| crystal | symmetry | system | measured | method | remark | volume [Å3/atom] |
|---|---|---|---|---|---|---|
| Fr2S3 | Cmc21 | - | - | DFT-PBEsol | - | 34.8 |
| L12 CuAu₃ | - | uniaxial [111] strain of -4.5% | unstrained CuAu3 (Pm-3m): volume = 15.76 Å³/atom (diffraction) | DFT-PBEsol | - | 15.6 |
| Cu₂Sc₃ | I4/mmm | under 4 GPa | - | hybrid DFT (HSE06) | - | 18.4 |
| zincblende aluminum phosphide | F4̄3m | (111) in-plane biaxial strain of -3% | - | DFT (r2SCAN) | - | 19.7 |
| ZrBa₆Se₅S₃ | Fmm2 | - | - | SG4 | - | 34.1 |
| Zn₂Sn₂AsBi₃ | C2 | - | - | DFT (r2SCAN) | - | 32.1 |
| BaClBr | P4/nmm | - | - | DFT (LDA) | - | 32.7 |
| AlTaHfC | P6̄m2 | - | - | DFT-PBEsol | - | 15.0 |
| BaNa₂SiS₄ | I4̄2m | - | - | SCAN | - | 24.4 |
| PbIn₂CaI₃Br₃ | P1 | - | - | hybrid DFT (HSE06) | - | 41.6 |
| ordered Sc₀.₅Ga₀.₅N | R3̄m | uniaxial [0001] strain of -1% | - | PET-OMat-S+D3(BJ) (machine-learned potential) | - | 10.3 |
| NiCuMoTi₃ | I4/mmm | - | - | r²SCAN+rVV10 | - | 14.3 |
| ordered InTe₀.₅Se₀.₅ | P4mm | - | - | DFT (r2SCAN) | - | 28.3 |
| SnLa₂PbO₆ | R3 | - | - | DFT-PBEsol | - | 16.0 |
| Cu₂MgBa | R3m | - | - | hybrid DFT (HSE06) | - | 26.0 |
| Nb₃Hf | Fm3̄m | - | - | PBEsol+SOC | - | 18.2 |
| Be₃Fe | P4/mmm | - | - | DFT (r2SCAN) | not the ground state | 8.5 |
| Al6N2P3As | P3m1 | - | - | WC | - | 17.2 |
| Cd3BeS3Te | P3m1 | - | - | HISS | - | 24.5 |
| ZnNi₂V | P4/mmm | - | - | hybrid DFT (HSE06) | - | 11.6 |
| In₂Cu₃Ni | P3̄m1 | (101̄0) in-plane biaxial strain of +2.4% | - | DFT (r2SCAN) | - | 14.6 |
| ScTa3Ag4 | I4mm | - | - | hybrid DFT (HSE06) | - | 18.0 |
| PbSe2 | I4/mcm | +1.5% biaxial strain in the (001) plane | - | DFT-PBEsol | - | 26.5 |
| ruthenium dinitride (RuN₂) | Pnnm | uniaxial [001] strain of +4.5% | - | DFT (r2SCAN) | - | 9.2 |
| TiAu2 | I4/mmm | -2.4% biaxial strain in the (100) plane | unstrained TiAu2 (I4/mmm): volume = 16.74 Å³/atom (diffraction) | MACE-MPA-0 (machine-learned potential) | - | 17.1 |
| Sn₂CdPbTe₄ | P2/m | uniaxial [001] strain of -0.8% | - | BEEF-vdW | - | 33.5 |
| ordered Ga₀.₇₅Al₀.₂₅As₀.₅Sb₀.₅ | Pmm2 | (100) in-plane biaxial strain of +0.8% | - | DFT (r2SCAN) | - | 26.1 |
| SrAuBi | I41md | - | SrAuBi (P63/mmc): volume = 28.80 Å³/atom (diffraction) | DFT-PBEsol | - | 30.1 |
| ordered TiPtGe₀.₅Si₀.₅ | P4̄m2 | - | - | hybrid DFT (HSE06) | - | 17.0 |
| AgIrS2 | R-3m | - | - | DFT (r2SCAN) | - | 17.5 |
| ordered Ba₀.₅Ca₀.₅AgSn | Imm2 | (100) in-plane biaxial strain of -2.25% | - | MACE-MPA-0 (machine-learned potential) | - | 27.4 |
| Al3NP2 | P3m1 | at 20 GPa | - | DFT-PBEsol | - | 14.5 |